DFT results

1. NaVCl6 in C2/c, monoclinic, (021) surface: r²SCAN+rVV10 γ_surf 0.18 J/m^2
2. Au3MoTe3 in Pm, monoclinic, start: r²SCAN: G0W0 from r²SCAN G0W0 electron lifetime at 2 eV 9.3 fs, electron λ_inel (2 eV, G₀W₀) 3.2 nm, τh at 2 eV (G₀W₀) 11.6 fs, inelastic mean free path (IMFP) of 2 eV holes from G₀W₀ 2.8 nm, electron λ_inel (5 eV, G₀W₀) 1.3 nm
3. Mg2AgB3 in P-3m1, trigonal: r²SCAN bulk resistivity at room temperature 11.0 uOhm cm
4. Pd12O6BrCl11 in C2, monoclinic, gap: own, wavelength: 193, period: 100, width: 30, height: 150: r²SCAN, with independent particles film refractive index at 193 nm 1.96, 193 nm k value of the film 0.67
5. TiNb2Cu in P4/nmm, tetragonal, (104) surface: r²SCAN vacuum work function 4.39 eV
6. GaSiS in R-3m, rhombohedral: TASK excess of the minimum direct energy gap over Eg (DFT, TASK functional) 0.01 eV
7. Li3MgGeP3 in Cc, monoclinic, (001) surface: r²SCAN (remark: may be polar) γ_surf 0.72 J/m^2
8. ZrSn2O6 in Cmmm, orthorhombic: r²SCAN cell volume per atom 12.4 A^3/atom
9. ordered InAs0.2P0.8 in Cmc2_1, orthorhombic, (530) surface: r²SCAN+rVV10 γ_surf 0.74 J/m^2
10. MgHBr in R-3m: HSE06 theoretical band gap 3.46 eV
11. Ta3Re in P4/mmm, tetragonal: r²SCAN ρ_calc 17.75 g/cm^3, energy relative to competing phases 18 meV atom⁻¹, cohesive energy (E_coh) 8.14 eV per atom, DOS at EF 0.59 per eV per atom
12. LaFeF6 in R-3: r²SCAN+U theoretical band gap 3.91 eV
13. Mg2PdO4 in Cmmm, orthorhombic: r²SCAN cell volume per atom 10.8 A^3/atom
14. Sc2AsS in I4_1/amd, tetragonal: r²SCAN, from the Fermi surface average plasma frequency ωp 4.77 eV
15. ordered CuIn1.5Ga0.5 in P-4m2, tetragonal: r²SCAN charge-current spin polarization Pj (majority spin positive) 0.00 %, minimum plasma energy ħω_p over all directions 7.84 eV, maximum directional plasma frequency ωp,max 8.10 eV, resistivity–mean free path product 9.8 10⁻¹⁶ Ω m², ρ × λ (best axis) 9.6 10⁻¹⁶ Ω m², ρλ figure of merit along the least favorable axis 10.3 10⁻¹⁶ Ω m²
16. K2Ti4O9 (potassium tetratitanate) in C2/m, monoclinic: r²SCAN+U cell volume per atom 13.4 A^3/atom
17. Ca3Hf2N4 in P-3m1, trigonal: r²SCAN reflectance contrast between polarisations at 633 nm 14 points, a* minus b* in the CIE L*a*b* colour space 21
18. Bi4MoTeO12 in P21: HSE06 theoretical band gap 2.96 eV
19. SbAsSe3 in P2_1/c, monoclinic: r²SCAN+rVV10 shear modulus 14 GPa, Young's modulus 34 GPa
20. Rh8ZnGeSi2 in Pm: phonons alone in PBEsol, at 300 K electron mean free path at 300 K 4.4 nm
21. In2Ga2SiTe4 in C2, temperature: 600, bands: hse06, carriers: electrons, doping: 19: AMSET without the carriers' screening of phonons (r²SCAN's bands fitted to HSE06's, with spin-orbit coupling) relative contribution of polar optical phonons to electron scattering in the pure crystal at 600 K 83 %, Fröhlich scattering rate for electrons in the pristine material at 600 K 43.5 per ps, AMSET n-type conductivity at 600 K for n = 10¹⁹ cm⁻³ 161 S/cm, Seebeck coefficient calculated with AMSET at 600 K and an electron concentration of 10¹⁹ cm⁻³ -338 uV/K
22. HgCdO2 in R-3m: HSE06 theoretical band gap 1.99 eV
23. GaSbSe in P-3m1, trigonal: r²SCAN+rVV10 ΔHf -0.39 eV per atom
24. CaZrO2 in P6_3/mmc, hexagonal, (10-11) surface: r²SCAN valence band maximum below the vacuum level 2.69 eV
25. LiMgBN2 in I-4m2: rev-vdW-DF2 cell volume per atom 12.7 A^3/atom
26. Ca2OCl2 in P2_1/c, monoclinic: r²SCAN, without spin-orbit coupling, over all directions conduction-band effective mass 0.46 m_0
27. ordered K0.875Na0.125NbO2F2 in P1, triclinic: r²SCANh theoretical band gap 4.26 eV
28. ordered Na4.5Li1.5Fe3P4O16 in R3, rhombohedral: r²SCAN+U cell volume per atom 12.9 A^3/atom
29. ordered Ba0.25Sr0.75BeSi in P-3m1, trigonal: r²SCAN bulk elastic modulus 57 GPa
30. AlN in F-43m: QSGW with the vertex vertex-corrected QSGW band gap 5.78 eV, minimum direct band gap from QSGW with vertex corrections 6.56 eV [experimental value: band gap 5.34 eV (zincblende); AlN (F-43m): smallest direct gap 5.93 eV (film, spectroscopic ellipsometry)]
31. PdTe2 in P-3m1: r²SCAN+rVV10 magnetic moment per atom 0.00 μB per atom
32. Nb3C in Pmmn, orthorhombic, (100) surface: r²SCAN γ_surf 2.48 J/m^2